Simulation summary

When CoZnSe2 [P-4m2] is calculated with r²SCAN, the crystallographic density D_x is 5.33 g cm⁻³, the energy relative to competing phases is 3 meV atom⁻¹ and the cohesive energy per atom is 3.38 eV/atom.
When MnLiF4 [P2/c] is calculated with r²SCAN, the volume per atom is 10.7 Å^3/atom.
We ran r²SCAN on TlBa2YCu2O7 [P4/mmm] and found that its maximum local moment m_max is 0.49 μB, its spontaneous magnetization is 0.00 T and its magnetic energy difference ΔE = E_other − E_FM (lowest-energy other order) is -56 meV per magnetic atom. In the lab, TlBa2YCu2O7 (P4/mmm) shows an ordered moment of 0.52 μB (for Cu, at a low temperature, by neutron scattering).
We ran r²SCAN on EuSi2 [I4_1/amd] and found that its crystallographic density D_x is 5.56 g cm⁻³, its energy relative to competing phases is -60 meV atom⁻¹, its cohesive energy per atom is 4.41 eV/atom and its DOS at E_F is 0.37 per eV per atom. Measurements on it find a density of 5.52 g/cm³.